[r2SCAN] SrLuAlO4 (I4mm, tetragonal): total magnetic moment per atom = 0.00 μB/atom
[PBE] MgCO3 (Pnma, orthorhombic): formation enthalpy = -2.00 eV/atom; vs expt.: MgCO3 (magnesite, R-3c): formation enthalpy -1095.8 kJ/mol (298.15 K)
[PBE] TiMn6Ga2Ge4 (P6/mmm, hexagonal): formation enthalpy = -0.20 eV/atom
[r2SCAN] Cs2MgH4 (I4/mmm, tetragonal): average volume per atom = 19.7 Å^3/atom; vs expt.: Cs2MgH4 (Pnma): volume 23.59 Å³/atom (diffraction)
[G0W0 from r²SCAN (with r²SCAN's spin-orbit coupling added)] 2H-AuAlO2: computed G0W0+SOC direct band gap = 2.53 eV, computed offset of the smallest direct gap above the band gap in G0W0 with SOC = 0.70 eV
[r2SCAN] Th2Bi (P4/nmm, tetragonal): total magnetic moment per atom = 0.00 μB/atom
[optB86b-vdW] ordered Sr0.5Ca0.5Br2 (P2/m, monoclinic): average volume per atom = 34.3 Å^3/atom
[r2SCAN] Mg3Pd2Bi (P4/mmm): formation enthalpy = -0.50 eV/atom
[r²SCAN+U] LiCo2MnO4 (P-1): total magnetic moment per atom = 1.25 μB/atom
[HSE06] SrLaNbVO6 (Pc, monoclinic): largest local moment = 2.10 μ_B, saturation magnetization = 0.00 T, energy by which FM order is favored over the best competing order = -25 meV per magnetic atom
[r2SCAN] TiRh2Pd2 (Cmmm, orthorhombic): total magnetic moment per atom = 0.00 μB/atom
[r2SCAN] anti-Th3P4-type Pr4As3: formation enthalpy = -1.48 eV/atom
[r2SCAN] LiRhSe2 (R3m): total magnetic moment per atom = 0.00 μB/atom
[r2SCAN] CuAu-ordered Ga0.5Al0.5As (P-4m2, tetragonal): total magnetic moment per atom = 0.00 μB/atom
[r2SCAN] BaCdTl (Pnma, orthorhombic): formation enthalpy = -0.46 eV/atom
[r2SCAN] CaV2O4 (I41/a): total magnetic moment per atom = 0.57 μB/atom
[r2SCAN] MgTi2CrPd2 (P4/mmm, tetragonal): total magnetic moment per atom = 0.11 μB/atom
[r²SCAN+U+rVV10] LiMnO2 (P21, monoclinic): computed direct band gap = 2.01 eV
[r2SCAN] Ca2Tb3GeSi2 (Cmcm) (remark: 4f moments left out): largest local moment = 0.07 μ_B, saturation magnetization = 0.05 T, abs(P(EF)) = 14 %, energy by which FM order is favored over the best competing order = 27 meV per magnetic atom
[r2SCAN] Gd2Rh11H7 (P4/mmm, tetragonal): mass per unit volume = 10.37 g/cc, E_coh = 4.43 eV/atom, DOS at the Fermi level = 0.69 per eV per atom
[r2SCAN] CuAuTe2 (Pmm2, orthorhombic): average volume per atom = 25.1 Å^3/atom
[HSE06] ZnGeF6 (P42nm, tetragonal): computed bandgap = 7.31 eV
[r2SCAN] GdPdSn (Pnma, orthorhombic): mass per unit volume = 9.42 g/cc, E_hull (compound itself excluded from the hull) = -93 meV/atom, E_coh = 4.73 eV/atom, DOS at the Fermi level = 0.50 per eV per atom
[r2SCAN] Rb2Te5 (C2/m): B0 = 15 GPa